DFT results

We ran HSE06 on Ta₄Cr₃ (space group P6/mmm) (uniaxial strain ∥ [0001]: +3.6%) and found that its mean atomic volume is 15.5 Å^3/atom.
We ran r2SCAN on In5Ni (space group P4/mmm) and found that its mean atomic volume is 22.6 Å^3/atom.
When CIn₄Cl₆O (space group R3m) is calculated with HSE06+D3(BJ), the mean atomic volume is 29.7 Å^3/atom.
When In4GaAlN6 (space group P3m1) is calculated with GFN1-xTB (tight binding), the mean atomic volume is 15.7 Å^3/atom.
When ordered Ga₀.₂₅In₀.₇₅P (space group Pmn2₁) is calculated with PET-OMAD-S (machine-learned potential), the mean atomic volume is 24.0 Å^3/atom.
When ZrTaTi2Si4 (space group Pm) is calculated with r2SCAN+SOC, the mean atomic volume is 15.6 Å^3/atom.
When MgTaCo₂ (space group P4/mmm) (+1.6% (001) biaxial strain) is calculated with PET-OMat-S (machine-learned potential), the mean atomic volume is 14.5 Å^3/atom.
When HfAgGa (space group P6̄m2) is calculated with mBEEF, the mean atomic volume is 17.4 Å^3/atom.
When LuTi₂Ga₄ (space group I4/mmm) (uniaxial strain ∥ [001]: +3.6%) is calculated with rMS-RPBEl, the mean atomic volume is 17.7 Å^3/atom.
When ordered Hg₀.₇₅Zn₀.₂₅Se₀.₇₅Te₀.₂₅ (space group R3m) is calculated with optPBE-vdW, the mean atomic volume is 30.8 Å^3/atom.
When BaSr₂AlO (space group P4/mmm) is calculated with revTPSS, the mean atomic volume is 29.1 Å^3/atom.
We ran LDA on AlB₂N₃ (space group Imm2) and found that its mean atomic volume is 7.1 Å^3/atom.
We ran B3LYP+SOC on ordered CdS₀.₅Se₀.₅ (space group I4̄2d) and found that its mean atomic volume is 28.4 Å^3/atom.
When Cu₃Al (space group I4/mmm) is calculated with LDA, the mean atomic volume is 11.5 Å^3/atom.
When C5Si3 (space group Cm) is calculated with WC, the mean atomic volume is 9.3 Å^3/atom.
When ordered PbHg₀.₅Zn₁.₅Te₃ (space group P3m1) is calculated with PBEsol, the mean atomic volume is 33.8 Å^3/atom.
When ordered Ge₀.₅Si₀.₅O₂ (space group Cmmm) (+1% (001) biaxial strain) is calculated with PET-MAD-S 1.6 (machine-learned potential), the mean atomic volume is 8.7 Å^3/atom.
We ran PBEsol on gamma-CsPbI₃ (space group Pnma) (uniaxial strain ∥ [100]: -2.4%) and found that its mean atomic volume is 43.4 Å^3/atom. In experiments on unstrained CsPbI3 (Pnma), the volume is 44.39 Å³/atom (293 K, diffraction).
When Al₄GeHfO₁₀ (space group Amm2) (under 10 GPa) is calculated with r2SCAN, the mean atomic volume is 10.0 Å^3/atom.
When ScNbAl4 (space group F-43m) is calculated with PET-OMat-S (machine-learned potential), the mean atomic volume is 17.0 Å^3/atom.
We ran r2SCAN+rVV10 on AgHSe (space group Aem2) (+1% (100) biaxial strain) and found that its mean atomic volume is 20.2 Å^3/atom.
When Y₂Sc₃In₂N₇ (space group R3m) is calculated with PET-OMat-S (machine-learned potential), the mean atomic volume is 12.8 Å^3/atom.
We ran PBEsol on LiNbRhIn (space group F4̄3m) and found that its mean atomic volume is 15.4 Å^3/atom.
When CsKSbH (space group P3m1) is calculated with PBEsol, the mean atomic volume is 35.4 Å^3/atom.